DFT results

GGA-PBE run on ZnCd2MgS4 (space group P3m1), ordered P3m1 structure with 10% unlike-atom pairs (remark: doubtful: it includes the strain energy of another functional's geometry) finished: energy measured from that of the P3m1 ordering with an unlike-pair fraction of 40% = 0.206 meV atom⁻¹
PET-OMAD-S (machine-learned potential) run on Ga (space group R-3m) finished: volume = 21.4 Å^3/atom [observed: Ga (Cmcm): volume = 18.63 Å³/atom (220 K, diffraction)]